PBEsol gives monoclinic strontium titanate (SrTiO3) (P2_1/m) (uniaxial strain ∥ [001]: +3%) (remark: without LO-TO splitting) a highest phonon wavenumber at q = 0 (without LO–TO splitting) of 835 cm-1. Experiment gives unstrained SrTiO3 (cubic perovskite, Pm-3m) a highest zone-centre phonon of 546.1 cm⁻¹ (single crystal, 300 K, FTIR reflectivity). SevenNet-l3i5 (machine-learned potential) predicts that tetragonal CuInGeS4 (I-4) (ε_biax = +3% in the (100) plane) has a strain energy of 6.619 meV atom⁻¹ and a half-trace of the in-plane stress tensor (compression negative) of 1.496 GPa. PBEsol predicts that rhombohedral In2Al2P3Sb (R3m) (using the Ga2Al2P3Sb cell parameters) has a calculated lowest direct band-gap energy E_dir of 0.800 eV. LDA gives tetragonal titanium gallium carbide (Ti6Ga2C) (P4/mmm) (uniaxial strain ∥ [001]: +1%) a mean density of states in a window of roughly ±0.2 eV centred on E_F of 1.037 states/eV per atom, a strain energy of 0.577 meV atom⁻¹ and a uniaxial stress (tension positive) of 1.425 GPa.